Calculated properties

Within HSE06, Zn$_{2}$InSbTe$_{2}$ (Imm2) is found to have a theoretical band gap E$_{g}$ of 1.5 eV.
Na$_{2}$PtSe$_{2}$ (Cmc2$_{1}$) was studied in r²SCAN+rVV10, where its calculated density equals 6.04 g/cc, its energy relative to competing phases equals -30 meV/atom and its E$_{coh}$ per atom equals 3.69 eV atom⁻¹.
Hg$_{6}$Cd$_{11}$SnSe$_{6}$S$_{12}$ (P1) was studied in r²SCAN+rVV10, where its shear modulus μ equals 13 GPa and its elastic modulus equals 35 GPa.
Nb$_{3}$MoTe$_{6}$OF$_{23}$ (P1) was studied in r²SCAN+rVV10, where its theoretical band gap E$_{g}$ equals 1.9 eV.
Within PBEsol, Tl$_{2}$HgCdInTa$_{3}$O$_{14}$ (C2/c) is found to have a total magnetic moment per atom of 0.0 μB/atom.
Within r²SCAN, the (001) surface of beta-SO3 (P21/c) is found to have an IP of 9.8 eV.
La$_{2}$Sn$_{3}$N$_{6}$ (C2/m) was studied in r²SCAN, where its calculated density equals 7.17 g/cc, its energy relative to competing phases equals 181 meV/atom and its E$_{coh}$ per atom equals 4.59 eV atom⁻¹.
LiSb$_{3}$O$_{8}$ (P2$_{1}$/c) was studied in r²SCAN, where its mean atomic volume equals 11 Å^3/atom. Experiment gives it a volume of 11.20 Å³/atom (diffraction).
Ti$_{4}$GeBi$_{2}$ (I4/mcm) was studied in a learned potential, on slabs that it relaxed and DFT didn't, where its weighted surface energy ⟨γ⟩ from the Wulff construction (slabs optimised with an ML potential, not with DFT) equals 1.33 J m⁻², its Wulff area fraction of the main facet family from slabs relaxed with a machine-learning potential but not with DFT equals 41 %, its flatness of the equilibrium crystal shape from slabs relaxed with a machine-learning potential rather than DFT equals 1, its elongation of the Wulff construction from slabs optimized with a machine learning interatomic potential but not with DFT equals 1.16 and its ECS sphericity from MLFF-relaxed slabs without DFT relaxation equals 0.94.
Within HSE06, GdHf$_{6}$NbO$_{16}$ (P1) is found to have a theoretical band gap E$_{g}$ of 4.6 eV.
Within r²SCAN, the (100) face of PtAlSi (P4$_{2}$/mmc) is found to have a surface energy γ of 1.5 J m⁻².
Within r²SCAN, Li$_{8}$Mn$_{13}$O$_{32}$ (R32) is found to have a theoretical band gap E$_{g}$ of 0.0 eV.
Fe$_{3}$Ir$_{2}$Ga (Immm) was studied in r²SCAN, where its theoretical band gap E$_{g}$ equals 0.0 eV.
Within HSE06, CsHf$_{2}$V$_{3}$O$_{12}$ (P2$_{1}$3) is found to have a theoretical band gap E$_{g}$ of 4.7 eV.
BeGeSi$_{29}$N$_{40}$ (P1) was studied in r²SCAN, where its shear modulus μ equals 133 GPa and its elastic modulus equals 339 GPa.
Er$_{6}$PtI$_{10}$ (P$\bar{1}$) was studied in r²SCAN+rVV10 (remark: 4f moments left out), where its total magnetic moment per atom equals 0.0 μB/atom.
Within r²SCAN+rVV10, In4Al4SbAs7 (P2) is found to have a formation enthalpy of -0.4 eV atom⁻¹.
KZr$_{3}$Te$_{2}$ (P4/mmm) was studied in r²SCAN, where its bulk modulus equals 56 GPa.
Sr$_{2}$Ca$_{2}$Be$_{3}$(SO$_{4}$)F$_{12}$ (P1) was studied in HSE06, where its theoretical minimum direct energy gap equals 8.50 eV.
W$_{24}$N$_{47}$Cl (P1) was studied in r²SCAN, where its formation enthalpy equals -0.3 eV atom⁻¹.
Within r²SCAN, Pd$_{2}$Sn (Pnma) is found to have a bulk modulus of 144 GPa.
ordered Ge$_{0.5}$Si$_{0.5}$ (P2$_{1}$) was studied in r²SCAN, where its mean atomic volume equals 21 Å^3/atom.
Cd$_{2}$SiS$_{4}$ (Fd$\bar{3}$m) was studied in HSE06, where its theoretical band gap E$_{g}$ equals 1.4 eV.
Within r²SCAN, K$_{3}$WS$_{4}$ (Pnma) is found to have a formation enthalpy of -1.2 eV atom⁻¹.
CsNi$_{2}$Te$_{3}$ (R$\bar{3}$m) was studied in HSE06, where its theoretical band gap E$_{g}$ equals 0.5 eV.
LaBiO$_{2}$Te (Cmcm) was studied in r²SCAN+rVV10, where its theoretical band gap E$_{g}$ equals 1.3 eV.
Within HSE06, RbCa$_{2}$Cl$_{5}$ (C2/m) is found to have a theoretical minimum direct energy gap of 6.90 eV.
Ac$_{2}$FeAlO$_{6}$ (Fm$\bar{3}$m) was studied in r²SCAN, where its shear modulus μ equals 115 GPa and its elastic modulus equals 287 GPa.
Sc3ZrP4 (Cmmm) (slab: large) was studied in r²SCAN, where its r2SCAN-calculated oxygen adsorption energy ΔE_O equals 0.24 eV.
Sr$_{16}$Hf$_{7}$PoO$_{32}$ (P2/m) was studied in r²SCAN, where its formation enthalpy equals -3.3 eV atom⁻¹.
The (10$\bar{1}$3) face of KBa$_{2}$SrRu$_{2}$O$_{9}$ (P6$_{3}$/mmc) was studied in r²SCAN, where its surface energy γ equals 0.8 J m⁻².
Within r²SCAN, WRe$_{2}$Rh$_{3}$ (Pmma) is found to have a formation enthalpy of -0.2 eV atom⁻¹.